Computed values

compound, space group, case, method, theoretical minimum vertical band gap [eV], experiment
BN, Fmm2, "+2% uniaxial strain along [010], other dimensions held", TASK, 6.108, "BN (hexagonal (layered), P63/mmc): smallest direct gap 6.42 eV (film, 300 K, photocurrent excitation spectroscopy)"
rock-salt yttrium(III) nitride, Fm-3m, -, HSE, 1.581, "smallest direct gap 1.45 eV (powder, optical absorption edge)"